cubic barium bismuthate (space group Fm-3m, no. 225) was studied in PBEsol, where its formation energy equals -1.87 eV/atom. BaGeCO (space group P3m1, no. 156) was studied in MACE-MPA-0+D3(BJ) (machine-learned potential), where its formation energy equals -0.62 eV/atom. WMoO6 (space group P4/mmm) was studied in PBE, where its formation energy equals -1.99 eV/atom. As measured, MgSiO3 (Pnma) has a formation enthalpy of -2.9955 eV/atom (perovskite, 298.15 K). bridgmanite (magnesium metasilicate) was studied in PBE (remark: doubtful: it includes the strain energy of another functional's geometry), where its formation energy equals -2.54 eV/atom. PdAuSn4Sb4 (space group C222) was studied in LAK (remark: doubtful: it includes the strain energy of another functional's geometry), where its formation energy equals 0.20 eV/atom. VPdGe (space group P4/nmm) was studied in PBEsol, where its formation energy equals -0.31 eV/atom. Within PBE, PbGeO2S2 (space group Cmmm) is found to have a formation energy of -0.46 eV/atom. Within r2SCAN, ZnSiSb2 (space group P4/mmm, no. 123) (remark: doubtful: it includes the strain energy of another functional's geometry) is found to have a formation energy of 0.54 eV/atom. CoCu3 (space group Pm-3m) was studied in PBEsol, where its formation energy equals 0.19 eV/atom. ordered Hf0.5Ti0.5Si (space group Pmmm, no. 47) was studied in LDA, where its formation energy equals -0.56 eV/atom. TaNbO5 (space group P2/m) was studied in MS2, where its formation energy equals -2.75 eV/atom. ordered AlP0.5As0.5 (space group P-4m2, no. 115) was studied in LAK, where its formation energy equals -0.66 eV/atom. TiPtSi (space group Pnma, no. 62) was studied in PBE (remark: doubtful: it includes the strain energy of another functional's geometry), where its formation energy equals -0.98 eV/atom. rhombohedral perovskite lanthanum gallate was studied in LDA (remark: doubtful: it includes the strain energy of another functional's geometry), where its formation energy equals -2.98 eV/atom. Within r2SCAN, TiWO5 (space group Pmc2_1, no. 26) (remark: doubtful: it includes the strain energy of another functional's geometry) is found to have a formation energy of -2.60 eV/atom. In the lab, NiTi2 (Fd-3m) shows a formation enthalpy of -0.2622 eV/atom (solution calorimetry in liquid Al). Within PBEsol, NiTi2 (space group Fm-3m, no. 225) is found to have a formation energy of 0.06 eV/atom.